{"formula": "Ta", "case": "(110) thin film, thickness t ≈ 14 Å", "xc": "LDA", "electron work function [eV]": 4.99}
{"formula": "BiNbC2", "sg": "R3m, rhombohedral", "xc": "PBE+D3(BJ)", "computed smallest direct gap [eV]": 0.967}
{"formula": "ordered GaTe0.5Se0.5", "sg": "R3m, rhombohedral", "case": "two-dimensional crystal, 3-layer stack", "xc": "LDA", "computed smallest direct gap [eV]": 0.675, "expt.": "GaTe0.5Se0.5 (alloy, monoclinic, C2/m): band gap 1.8 eV (nanostructure, photoluminescence)"}
{"formula": "ordered W0.5Mo0.5S0.5Te1.5", "sg": "Pmc2_1, orthorhombic", "xc": "rev-vdW-DF2", "effective mass of electrons [m_0]": 0.55}